Simulation summary

Compound; Symmetry; Case; Functional; Remark; Result; expt.
Na2CdSe2; Cc; -; r2SCAN; -; formation energy from the elements -1.07 eV/atom; -
hexagonal W11Mo2C13; P-6m2; metal: Al, role: anode; r2SCAN; -; "average voltage vs. Al down to 0.05 V 0.08 V; Al storage capacity down to 0.05 V 1843 mAh/g; ΔV/V (Al half-cell, discharged to 0.05 V) 305 %"; -
rock-salt LaSb; Fm-3m; -; PBE; -; "D_calc 6.16 g/cc; energy relative to competing phases -217 meV atom⁻¹; atomization energy per atom 4.74 eV/atom; Fermi-level density of states 0.117 per eV per atom"; cohesive energy = 913 kJ/mol (heats of formation)
orthorhombic potassium manganese chloride; Imma; -; r2SCAN+U+rVV10; -; "D_calc 2.70 g/cc; energy relative to competing phases 14 meV atom⁻¹"; KMnCl3 (tetragonal perovskite): density = 2.67 g/cm³ (flotation in toluene)
hexagonal Ti2SnB; P-6m2; -; r2SCAN; the magnetic order is undecided; magnetization M 0.14 μB/atom; -
monoclinic GdBi2O4(IO3); Cm; -; r2SCAN+rVV10; -; calculated direct band gap 1.57 eV; -
trigonal Cs2RbPtAu; P3m1; -; HSEsol; -; magnetization M 0.00 μB/atom; -
Zr2Co; I4/mcm; -; r2SCAN; -; magnetization M 0.00 μB/atom; -
K2WCl4; P4/mmm; -; r2SCAN+U; -; mean atomic volume 29.9 Å³/atom; -
monoclinic Li4Ni3Fe4O11; C2/m; -; r2SCAN+U; -; magnetization M 0.00 μB/atom; -
orthorhombic tin dichloride difluoride; Cmce; -; r2SCAN+rVV10; -; magnetization M 0.00 μB/atom; -
orthorhombic lithium nickel vanadate; Imma; -; PBE+U; -; D_calc 4.17 g/cc; LiNiVO4 (spinel, Fd-3m): density = 4.328 g/cm³ (X-ray density)
Cs2RbAuGe4; Pmn21; -; r2SCAN+rVV10; -; mean atomic volume 34.4 Å³/atom; -
tetragonal chromium oxyhydroxide; P41; -; r2SCAN+rVV10; -; "largest local moment 2.33 μ_B; Js 0.00 T; ferromagnetic stabilization energy relative to the lowest competing magnetic order -16 meV per magnetic atom"; -
tetragonal CuFeCl4; P-42c; -; r2SCAN+rVV10; -; formation energy from the elements -1.02 eV/atom; -
Zr2Re3Fe; R-3m; -; r2SCAN; -; magnetization M 0.52 μB/atom; -
CaNi4Ge3; P4/mmm; -; r2SCAN; -; magnetization M 0.00 μB/atom; -
cubic K2LiCoH6; Fm-3m; -; r2SCAN; -; magnetization M 0.00 μB/atom; -
triclinic C20Sb3O2F5; P1; -; a learned potential, on a structure that the potential relaxed and DFT didn't; -; "volume of the MLFF-optimized structure without DFT optimization 13.24 Å³/atom; MLFF formation energy E_form of the MLFF-optimised structure without DFT re-optimisation -0.671 eV/atom; ΔE_MLIP vs. competing phases (MLIP-relaxed, not DFT-relaxed) 38 meV atom⁻¹"; -
hexagonal Ti4VS5; P-6m2; -; r2SCAN; -; "D_calc 4.52 g/cc; energy relative to competing phases 65 meV atom⁻¹; atomization energy per atom 5.34 eV/atom; Fermi-level density of states 0.27 per eV per atom"; -
cubic CsAuI2; Pa-3; spin-unpolarized; PBE; -; formation energy from the elements -0.86 eV/atom; -
orthorhombic Bi2CoO2F4; Cmce; -; r2SCAN+rVV10; -; formation energy from the elements -2.10 eV/atom; -
rhombohedral LiY2CuSe4; R-3m; -; LAK; -; calculated LAK band gap 1.09 eV; -
hexagonal Mn2Co3Ni9P7; P-6; -; r2SCAN; -; "D_calc 7.19 g/cc; energy relative to competing phases 29 meV atom⁻¹; atomization energy per atom 4.63 eV/atom; Fermi-level density of states 0.58 per eV per atom"; -
cubic lead zinc tungstate; Fm-3m; -; r2SCAN; -; formation energy from the elements -1.77 eV/atom; -
ScPt2; Immm; -; r2SCAN; -; formation energy from the elements -1.02 eV/atom; -
monoclinic BaCo2(PO4)2; P21/c; -; r2SCAN+U; -; mean atomic volume 14.4 Å³/atom; volume = 14.32 Å³/atom (293 K, diffraction)
BeSiN2; Cc; -; r2SCAN; -; formation energy from the elements -1.25 eV/atom; -
LiZnN; F-43m; -; PBE; -; formation energy from the elements -0.26 eV/atom; formation enthalpy = -137 kJ/mol (powder, high-temperature oxide melt drop solution calorimetry)
BaAl2; P63/mmc; -; r2SCAN; -; magnetization M 0.00 μB/atom; -
Ca2PtSi; Cmcm; -; PBE; -; magnetization M 0.00 μB/atom; -
trigonal CsTa3O6(SeO3)2; P-3m1; -; r2SCAN; -; "D_calc 5.99 g/cc; atomization energy per atom 5.86 eV/atom"; -